Computed values

We ran DFT (PBE) on cubic MoNb (space group Pm-3m) and found that its mean atomic volume is 17.0 Å^3/atom.
When unstrained NaNCO (R3m) is measured, the volume is 13.93 Å³/atom (diffraction). We ran DFT (PBEsol) on rhombohedral NaNCO (space group R3m) ((0001) plane strained biaxially by -1.2%) and found that its mean atomic volume is 14.0 Å^3/atom.
Measurements on TiH2 (I4/mmm) find a volume of 7.25 Å³/atom (diffraction). We ran r2SCAN meta-GGA on tetragonal titanium(II) hydride and found that its mean atomic volume is 7.1 Å^3/atom.
In experiments on CaAl2Ge2 (P-3m1), the volume is 21.68 Å³/atom (293 K, diffraction). When CaAl2Ge2 (space group P-3m1) is calculated with PET-OMAD-S (machine-learned potential), the mean atomic volume is 21.2 Å^3/atom.
In experiments on unstrained TiO2 (I41/amd), the volume is 11.17 Å³/atom (diffraction). We ran Buckingham (force field) on anatase (titanium(IV) oxide) ((110) plane strained biaxially by +1.5%) and found that its mean atomic volume is 11.5 Å^3/atom.
We ran DFT-LDA on ZrTa2C3 (space group P-3m1) and found that its mean atomic volume is 11.3 Å^3/atom.
We ran r2SCAN meta-GGA on orthorhombic GaInBAs3 (space group Imm2) and found that its mean atomic volume is 21.2 Å^3/atom.
Measurements on unstrained PbSe (Fm-3m) find a volume of 28.71 Å³/atom (diffraction). When rock salt lead monoselenide ((001) plane strained biaxially by -2.4%) is calculated with DFT (PBEsol), the mean atomic volume is 27.1 Å^3/atom.
In the lab, Rb (Im-3m) at ambient pressure shows a volume of 88.56 Å³/atom (90 K, diffraction). When Rb (space group Im-3m) (at 8 GPa) is calculated with PET-OMAD-S (machine-learned potential), the mean atomic volume is 39.2 Å^3/atom.
Measurements on BeO (P63mc) find a volume of 6.90 Å³/atom (diffraction). We ran DFT (PBEsol) on cubic BeO (beryllium monoxide) (space group Fm-3m) and found that its mean atomic volume is 5.9 Å^3/atom.
In experiments on InN (P63mc), the volume is 15.39 Å³/atom (diffraction). When cubic indium mononitride is calculated with DFT (PBEsol), the mean atomic volume is 15.5 Å^3/atom.
Experiment gives CsCl (Pm-3m) a volume of 34.84 Å³/atom (diffraction). When rhombohedral CsCl (caesium chloride) (space group R-3m) is calculated with PET-OMAD-S (machine-learned potential), the mean atomic volume is 33.5 Å^3/atom.
When perovskite MgCNi3 ((001) plane strained biaxially by -3%) is calculated with DFT-LDA, the mean atomic volume is 10.0 Å^3/atom.
We ran MACE-MPA-0+D3(BJ) (machine-learned potential) on rhombohedral B2PSb (space group R3m) ((0001) plane strained biaxially by +2%) and found that its mean atomic volume is 15.1 Å^3/atom.
When LiGaSb (space group P63/mmc) is calculated with DFT (PBEsol), the mean atomic volume is 20.3 Å^3/atom.
In experiments on unstrained SiO2 (P3121), the volume is 12.62 Å³/atom (diffraction). When α-quartz silicon(IV) oxide ((0001) plane strained biaxially by +1%) is calculated with BKS (force field), the mean atomic volume is 12.9 Å^3/atom.
We ran DFT-LDA on tetragonal ordered InP0.5Sb0.5 (space group P-4m2) and found that its mean atomic volume is 28.6 Å^3/atom.
We ran r2SCAN meta-GGA on TaVN2 (space group Pmm2) and found that its mean atomic volume is 9.7 Å^3/atom.
We ran DFT (PBEsol) on Mo2TaC2N (space group P-3m1) and found that its mean atomic volume is 10.4 Å^3/atom.
Experimentally, unstrained SiC (24-layer polytype, R3m) has a volume of 10.37 Å³/atom (diffraction). When SiC (space group P3m1) (-1% uniaxial strain along [1-100]) is calculated with Tersoff (force field), the mean atomic volume is 10.5 Å^3/atom.
When trigonal Bi2O2S (bismuth oxysulphide) (space group P-3m1) is calculated with DFT (PBEsol), the mean atomic volume is 18.2 Å^3/atom.
We ran PET-OMAD-S (machine-learned potential) on tetragonal Sr2CaNBi (space group P4/mmm) and found that its mean atomic volume is 26.0 Å^3/atom.
When tetragonal Os2LaSi2 (space group I4/mmm) is calculated with DFT-LDA, the mean atomic volume is 17.2 Å^3/atom.
We ran DFT (PBEsol) on trigonal ordered In0.5Al0.5N (space group P3m1) ((0001) plane strained biaxially by -1.6%) and found that its mean atomic volume is 12.6 Å^3/atom.